Computed values

G0W0@r2SCAN, plus r2SCAN's shift by spin-orbit coupling predicts that CaTa4O11 (P6322) (on the r2SCAN structure) has a calculated band gap Eg of 5.26 eV. In experiments on CaTa4O11 (P6322), the band gap is 4.4 eV (powder).
r2SCAN+D3 gives α-dibismuth trimolybdenum dodecaoxide (remark: D3 may have made this false) a calculated band gap Eg of 2.82 eV. Experiment gives it a band gap of 2.88 eV.
vdW-DF3-opt2 gives wurtzite cadmium selenide (P6_3mc) a calculated band gap Eg of 0.41 eV. As measured, it has a band gap of 1.74 eV (α, 298 K).
an optimally tuned hybrid with spin-orbit coupling gives monoclinic silver orthovanadate (structure from r2SCAN relaxation) a calculated band gap Eg of 2.89 eV.
BLYP gives La2ZrS5 (Pnma) a calculated band gap Eg of 1.25 eV.
r2SCANh gives LiGaSe2 (Pna21) (on the r2SCAN structure) a calculated band gap Eg of 3.29 eV. When it is measured, the band gap is 3.34 eV (single crystal, 298 K).
GGA-PBE predicts that NaYbS2 (R-3m) has a calculated band gap Eg of 0.00 eV. Measurements on NaYbS2 (R-3m) find a band gap of 2.7 eV (optical absorption).
HSE06+D3 predicts that strontium thiogallate (Fddd) has a calculated band gap Eg of 3.97 eV. In experiments on SrGa2S4 (Fddd), the band gap is 4.4 eV (orthorhombic).
an optimally tuned hybrid predicts that HoNiSb (F-43m) (on the r2SCAN structure) (remark: 4f levels left out) has a calculated band gap Eg of 0.46 eV. When it is measured, the band gap is 0.15 eV (thermal activation gap).
r2SCAN0 gives Tl2CeP2S7 (P2_1/c) (geometry: r2SCAN-rVV10) a calculated band gap Eg of 4.05 eV.
DD-r2SCANH with spin-orbit coupling predicts that Ag2GeS3 (Cmc2_1) (structure from r2SCAN relaxation) has a calculated band gap Eg of 1.80 eV. As measured, it has a band gap of 1.98 eV (optical absorption edge).
GGA-PBEsol predicts that aluminium chloride (C2/m) has a calculated band gap Eg of 5.33 eV.